{"formula": "Al2 Cu1 Ir2 Ni1", "sg": "P4mm", "xc": "LDA", "DOS near E_F (about ±0.4 eV) [states/eV per atom]": 0.543}
{"formula": "Hg1 Mg1 Te2", "sg": "C2/c", "xc": "PBEsol", "orientationally averaged effective hole mass (harmonic average) [m_e]": 0.413}
{"formula": "C4 Ge3 Si1", "sg": "P-6m2", "xc": "rev-vdW-DF2", "calculated E_g (direct) [eV]": 1.377}
{"formula": "Cd3 Se1 Te4 Zn2", "sg": "Cm", "case": "under an applied pressure of 3 GPa", "xc": "vdW-DF", "m_e* [m_e]": 0.08}
{"formula": "Cd3 Nb1", "sg": "Pm-3m", "xc": "PBEsol", "DOS near E_F (about ±0.2 eV) [states/eV per atom]": 0.425, "average Fermi velocity [10⁵ m/s]": 4.758, "Hill-averaged shear modulus G_H [GPa]": 55.50, "Young's modulus (Voigt–Reuss–Hill average) [GPa]": 142.9, "elastic stiffness constant C11 [GPa]": 162.1, "elastic stiffness constant C12 [GPa]": 86.72}
{"formula": "Al1 O4 W1", "sg": "C2/m", "case": "+2% (100) biaxial strain", "xc": "PET-MAD-S 1.6+D3(BJ) (machine-learned potential)", "V/N [A^3/atom]": 10.0, "expt.": "unstrained Al1 O4 W1 (C2/m): volume = 9.78 Å³/atom (diffraction)"}
{"formula": "zinc blende strontium oxide", "xc": "HSE06", "remark": "doubtful", "ν_VRH": 0.386, "longitudinal wave velocity of the polycrystalline aggregate [km s⁻¹]": 4.701, "expt.": "SrO (Fm-3m): Poisson's ratio = 0.212 (300 K, Hill average of single-crystal elastic constants); SrO (rock salt, Fm-3m): longitudinal speed of sound = 5.817 km/s (single crystal, 298 K, Hill average from single-crystal constants, ultrasonic pulse)"}
{"formula": "Al1 Ga2 In4 P7", "sg": "R3m", "case": "uniaxial strain ∥ [1-100]: -0.5%", "xc": "r²SCAN", "V/N [A^3/atom]": 23.3}
{"formula": "mercurous fluoride", "sg": "F-43m", "xc": "r²SCAN+D4", "remark": "doubtful: it includes the strain energy of another functional's geometry", "relative total energy (I4/mmm phase taken as zero) [meV/atom]": 465.2}
{"formula": "Hf4 Mo1", "sg": "Fmmm", "xc": "mBEEF", "calculated E_gap [eV]": 0.00}
{"formula": "Mo6Co7 mu phase", "xc": "v2-sregTM", "DOS near E_F (about ±0.4 eV) [states/eV per atom]": 1.228, "spin polarization near the Fermi level [%]": -11.48, "maximum local spin moment [μ_B]": 1.446}
{"formula": "Au2 Ti1", "sg": "I4/mmm", "case": "strained +3.6% in shear between [100] and [001]", "xc": "PBEsol+DMFT", "largest long-lived d-shell local moment in the paramagnetic state [μ_B]": 0.384, "largest instantaneous d-shell moment m_inst [μ_B]": 1.681, "quasiparticle mass enhancement": 1.436}
{"formula": "LaYO3", "sg": "P-6m2", "case": "+1.6% biaxial strain in the (0001) plane", "xc": "HSE06", "V/N [A^3/atom]": 21.0}
{"formula": "Al1 Au2 B1 Se4", "sg": "I-4", "case": "in the Ag2AlBSe4 lattice", "xc": "r²SCAN+D3(BJ)", "calculated E_g (direct) [eV]": 0.671}
{"formula": "VNb2WSi4", "sg": "Pmmm", "case": "at 12 GPa", "xc": "SevenNet-l3i5 (machine-learned potential)", "remark": "doubtful: it relaxed to a cell whose proportions differ from the given one's by over 8%", "V/N [A^3/atom]": 14.1}
{"formula": "C3 I3 N3", "sg": "R-3c", "xc": "r²SCAN+D3(BJ)", "remark": "doubtful", "orientationally averaged effective hole mass (harmonic average) [m_e]": 3.058}